Computed values

PBEsol predicts that Pd2Au3CoIn3 (P-62m) (at 5 GPa) has a mean atomic volume of 16 Å^3/atom. SevenNet-l3i5 (machine-learned potential) predicts that MnPt7 (Cmmm) (+1.5% biaxial strain in the (001) plane) has a mean atomic volume of 15 Å^3/atom. PET-OMat-S (machine-learned potential) gives In$_{6}$AsSb$_{5}$ (Pmmm) a mean atomic volume of 27 Å^3/atom. PBEsol gives GaY (Cmcm) a mean atomic volume of 23 Å^3/atom. In experiments on it, the volume is 23.79 Å³/atom (diffraction). PET-OMat-S (machine-learned potential) gives Pb$_{3}$STe$_{2}$ (Immm) ((010) in-plane biaxial strain of -1.5%) a mean atomic volume of 32 Å^3/atom. r2SCAN predicts that Ni7AuAl4 (Pm) has a mean atomic volume of 12 Å^3/atom. PBEsol predicts that platinum dinitride (Pa-3) (uniaxially strained by +1% along [001]) has a mean atomic volume of 9 Å^3/atom. PET-OMat-S (machine-learned potential) predicts that TiNb11 (Immm) (at 4 GPa) has a mean atomic volume of 18 Å^3/atom. PBEsol predicts that Al$_{4}$Ga$_{2}$P$_{5}$As (Cm) ((001) in-plane biaxial strain of +2%) has a mean atomic volume of 21 Å^3/atom. LDA gives Mg$_{2}$PbSe$_{2}$Te (P3m1) a mean atomic volume of 24 Å^3/atom. MACE-MPA-0 (machine-learned potential) predicts that Ni$_{2}$Rh$_{5}$Re (I4/mmm) has a mean atomic volume of 14 Å^3/atom. LDA gives UAsTe (I4/mmm) a mean atomic volume of 23 Å^3/atom. Experimentally, UAsTe (I4/mmm) has a volume of 24.74 Å³/atom (diffraction).